In the lab, TiS2 (P-3m1) shows a Debye temperature of 234 K (calorimetric, from T^3 term, counting one atom per mole, low-temperature heat capacity). Calculations on c-TiS2 with LDA yield a longitudinal wave velocity of the polycrystalline aggregate of 5.670 km s⁻¹, a polycrystalline shear wave velocity of 3.256 km s⁻¹ and a θD from elastic constants of 411.3 K.

Experiment gives Co (Fm-3m) a Young's modulus of 199.7 GPa (β (fcc), 298 K) and a C11 of 225 GPa (298 K). Experiment gives Co (hcp (A3), P63/mmc) a shear modulus of 79.92 GPa. Calculations on cubic Co (Fm-3m) with r2SCAN yield a density of states N(E) averaged over approximately EF ± 0.2 eV of 0.659 states/eV per atom, an average band velocity magnitude at EF of 5.407 10⁵ m/s, a spin polarisation near the Fermi level of -61.27 %, a GH of 111.2 GPa, an E_Hill of 285.1 GPa and an elastic stiffness c11 of 295.1 GPa.

With revPBE, we obtain for tetragonal In2AsSb (P-4m2) a volume per atom of 34 A^3/atom.

Calculations on rhombohedral cadmium mercury sulfide CdHgS2 (R3m) with HSE06 yield a calculated lowest direct band-gap energy E_dir of 1.163 eV.

In the lab, unstrained RuB2 (Pmmn) shows a volume of 8.97 Å³/atom (diffraction). With MACE-MPA-0 (machine-learned potential), we obtain for orthorhombic RuB2 (+2% uniaxial strain along [001]) a volume per atom of 9 A^3/atom.

Calculations on monoclinic GeSSe (Pc) with SevenNet-0 (machine-learned potential) (remark: doubtful: it relaxed to a cell whose proportions differ from the given one's by over 8%) yield a GH of 9.08 GPa, an E_Hill of 22.94 GPa, a largest normal-mode wavenumber at the simulation cell's Brillouin-zone center of 345.3 cm-1, a ΔE relative to the I212121 configuration of 0.267 meV atom⁻¹, a Poisson's ratio (Voigt–Reuss–Hill average) of 0.263 and a longitudinal wave velocity of the polycrystalline aggregate of 2.763 km s⁻¹.

Calculations on a freestanding sheet of SbVC2 with HSE06 (remark: doubtful) yield a CBM depth below vacuum of 5.4 eV.

In experiments on Ge (diamond, Fd-3m), the bulk modulus is 77.2 GPa (298 K). Calculations on 4H-Ge (started as P63/mmc) with GFN1-xTB (tight binding) yield a bulk modulus K of 70 GPa.

With PBEsol+D3, we obtain for trigonal indium gallium arsenide In2GaAs3 (P3m1) (remark: doubtful: it includes the strain energy of another functional's geometry) a formation enthalpy of -0.2 eV per atom.

Calculations on Rb2LiMnF6 (Fm-3m) (on the lattice of K2LiMnF6) with PBEsol yield a density of states N(E) averaged over approximately EF ± 0.2 eV of 0.440 states/eV per atom, a spin polarisation near the Fermi level of 100 % and a highest spin moment of any atom of 3.627 μ_B.

With TPSS, we obtain for monoclinic In5N2P3 (Cm) (-1% biaxial strain in the (11-20) plane) a calculated VBM–CBM gap of 0.0 eV.

Calculations on a sheet of SnGeSb4Se8 with HSE06 (remark: doubtful: the step to a band edge, which was taken from another method's bands, may not hold here) yield an ionization energy of 5.7 eV.

With PET-MAD-S 1.6 (machine-learned potential), we obtain for TiWAl6 (C2/m) a volume per atom of 15 A^3/atom.

With vdW-DF-cx, we obtain for tetragonal In2PSb (P-4m2) (remark: without LO-TO splitting) an ω_max(Γ) of 278 cm-1.

Calculations on hexagonal Ti-Nb compound Ti9Nb (P-6m2) (at 10 GPa) with r2SCAN yield a volume per atom of 16 A^3/atom.

Calculations on monoclinic zirconium molybdenum nitride ZrMo5N6 (C2/m) with r2SCAN yield a volume per atom of 10 A^3/atom.

Calculations on SnGeC8 (R3m) with rev-vdW-DF2 yield a volume per atom of 9 A^3/atom.

Calculations on orthorhombic tungsten molybdenum nitride WMoN2 (Imm2) (+1% uniaxial strain along [010]) with PBEsol yield a longest N–X distance (X = first-shell neighbor) of 2.184 Å and an average strain perpendicular to the loading direction of -0.278 %.

Calculations on rhombohedral ScV2SbO6 (R3) with PBE+U yield a highest spin moment of any atom of 2.620 μ_B.

As measured, InP (P63mc) has a band gap of 1.42 eV (nanostructure, 300 K, photoluminescence). Calculations on wurtzite InP with PBEsol+D3(BJ) yield a calculated VBM–CBM gap of 0.8 eV.

Measurements on CdSe (F-43m) find a Young's modulus of 53 GPa (film, on GaSb (211)B substrate, nanoindentation). Measurements on CdSe (P63mc) find a shear modulus of 15 GPa (polycrystal, 298 K). Calculations on zinc-blende CdSe (F-43m) with LDA yield a GH of 16.48 GPa, an E_Hill of 45.04 GPa, an elastic stiffness c11 of 68.80 GPa, an elastic stiffness c12 of 49.74 GPa and an elastic stiffness c44 of 23.78 GPa.

With MACE-MPA-0 (machine-learned potential), we obtain for tetragonal Fe-Co-Ni compound FeCoNi (I4mm) a volume per atom of 11 A^3/atom.

Calculations on AlCl3 (R-3c) with PBE yield a GH of 30.84 GPa, an E_Hill of 71.90 GPa, an elastic stiffness c11 of 65.29 GPa, an elastic stiffness c12 of 5.81 GPa and an elastic stiffness c13 of 24.44 GPa.

With rev-vdW-DF2, we obtain for Ga2Al2PAs3 (P-4m2) a volume per atom of 23 A^3/atom.

With r2SCAN, we obtain for a freestanding sheet of GeInSbTe4 (on the lattice of GeBiSbTe4) (remark: doubtful) a CBM depth below vacuum of 5.0 eV.

With r2SCAN, we obtain for hcp Cd (-4.5% biaxial strain in the (0001) plane) a frequency of the lowest Γ-point optical mode (negative values denote imaginary frequencies) of 32.80 cm-1.

With PBEsol, we obtain for orthorhombic gallium aluminum phosphide Ga3AlP4 (Amm2) (+1.5% biaxial strain in the (001) plane, other dimensions held) a static dielectric constant of 13.

Calculations on Sn2S2SeTe (P3m1) (-2% biaxial strain in the (0001) plane) with PBE+D3(BJ) yield a volume per atom of 25 A^3/atom.

Calculations on trigonal Si3CGe2 (P3m1) (-1.5% biaxial strain in the (10-10) plane, other dimensions held) with PET-OMAD-S (machine-learned potential) yield a strain energy per atom of 6.306 meV atom⁻¹ and an average in-plane stress (tensile positive) of -4.014 GPa.

With PET-MAD-S 1.6+D3(BJ) (machine-learned potential), we obtain for a freestanding sheet of zinc gallium sulfide ZnGa2S4 an average in-plane Young's modulus Y2D of 115.5 N/m.

With r2SCAN, we obtain for orthorhombic WGeSi (Ibam) a longest Si–X distance (X = first-shell neighbor) of 2.722 Å.

Calculations on monoclinic K2Cr2Sb2O7 (C2/m) with PBE+U yield a formation enthalpy of -1.9 eV per atom.